At the DFT (PBEsol) level, Ir2P5O12 [C2/m, no. 12] shows a d_avg (P site to first-shell neighbours) of 2.349 Å.

At the r2SCAN meta-GGA level, SnGe3S4 [Pmmm, no. 47] (external pressure of 0.5 GPa) shows a longest center-to-vertex distance in the Sn coordination polyhedron of 2.821 Å and a relative volume change of -0.735 %.

According to vdW-DF2, chlorine (Cl) [I4/mmm, no. 139] has an electronic density of states near the Fermi level (within about 0.2 eV) of 0.548 states/eV per atom and a Fermi velocity averaged over the Fermi surface of 9.533 10⁵ m/s.

According to DFT (PBEsol), CaPdPb4 [Cmcm, no. 63] has a volume per atom of 27 Å³/atom.

According to HSE06 hybrid DFT, Al2TiO5 [Pnnm] (at 10 GPa) has a computed E_g^dir of 5.647 eV.

At the r2SCAN meta-GGA level, Cu3ZnAl2 [Imma, no. 74] ((001)-plane biaxial strain: -1.2%) shows a longest center-to-vertex distance in the Zn coordination polyhedron of 2.562 Å and an out-of-plane strain ε_⊥ for the (001) orientation of 0.720 %.

At the r2SCAN meta-GGA level, ScPtAu2 [P4/mmm, no. 123] (constrained to the ScPtPd2 lattice) shows a bulk modulus of 253 GPa.

According to HSE06 hybrid DFT, CoCu4Ag4 [I4/mmm] (remark: not the ground state) has a formation energy of 0.1 eV per atom.

According to r2SCAN+D3(BJ), Cu4Sb4Se3STe4 [Pm, no. 6] ((001)-plane biaxial strain: -2%) has a volume per atom of 24 Å³/atom.

At the r2SCAN meta-GGA level, Pd2CuIn [P4/mmm, no. 123] shows a volume per atom of 15 Å³/atom.

According to DFT (PBEsol), MgPbSnSe3 [P3m1] has a polycrystalline shear modulus in the Voigt-Reuss-Hill approximation of 28.97 GPa, a polycrystalline Young's modulus (Hill) of 74.42 GPa, a second-order elastic constant C11 of 91.00 GPa, a second-order elastic constant C12 of 35.70 GPa, a second-order elastic constant C13 of 44.45 GPa and a second-order elastic constant C33 of 87.01 GPa.

At the HSE06 hybrid DFT level, AuZnAs [P4/nmm, no. 129] (remark: doubtful: it includes the strain energy of another functional's geometry) shows an energy relative to the F-43m ordering of 78.78 meV/atom.

According to r2SCAN meta-GGA, C5Cl3MnO5Sn [P21/c] (+2% biaxial strain in the (001) plane) (remark: doubtful) has a hole effective mass (harmonic mean over directions) of 8.235 mₑ.

At the DFT (PBEsol) level, U2Co3Si [P63/mmc, no. 194] ((0001)-plane biaxial strain: +2.4%) shows an electronic density of states near the Fermi level (within about 0.4 eV) of 1.626 states/eV per atom, a degree of spin polarisation around E_F of 9.53 %, a largest atomic spin magnetic moment of 0.371 Bohr magnetons, an energy relative to the unstrained structure of 15.44 meV/atom and an average in-plane stress (tensile positive) of 7.435 GPa.

According to PET-OMat-S (machine-learned potential), NbRuCoAl9 [R3] has a formation energy of -0.3 eV per atom.

According to OFR2, CaSb2RuO6 [R3] has a computed energy band gap of 0.0 eV.

According to EAM (force field), PtAg [R-3m, no. 166] ((0001)-plane biaxial strain: +0.5%) has a volume per atom of 16 Å³/atom.

At the HSE06+D3 level, C2I4O2Pt2 [C2/c, no. 15] shows a unit-cell parameter a of 10.68 Å, a cell parameter along the b axis of 9.448 Å, a unit-cell parameter c of 13.08 Å, a mass per unit volume of 5.163 g cm⁻³, a mean nearest-neighbor separation of 1.872 Å and a β angle of the conventional unit cell of 111.6 degrees.

At the PBEsol+SOC level, NpNi2Si2 [I4/mmm] (+1.5% biaxial strain in the (110) plane) shows a computed energy band gap of 0.0 eV.

At the SCAN+rVV10 level, MoGa6 [Fm-3m, no. 225] shows a formation energy of 0.1 eV per atom.

At the rev-vdW-DF2 level, RbLiSe [P4/nmm] (+2.4% uniaxial strain along [100]) shows a lowest q = 0 optical phonon frequency ν_opt (minus sign if imaginary) of 64.92 cm^-1.

According to r2SCAN meta-GGA, lead orthogermanate (Pb2GeO4) [I4/mmm, no. 139] has an electron band mass of 0.28 mₑ.

Experiment gives unstrained C13H11Br2N2Sb (Cm) a volume of 12.23 Å³/atom (120 K, diffraction). According to HSE06 hybrid DFT, C13H11Br2N2Sb [Cm, no. 8] ((001)-plane biaxial strain: +0.8%) has a volume per atom of 15 Å³/atom.

According to HSEsol, Hf2TiSe6 [C2/m, no. 12] has a computed energy band gap of 0.6 eV.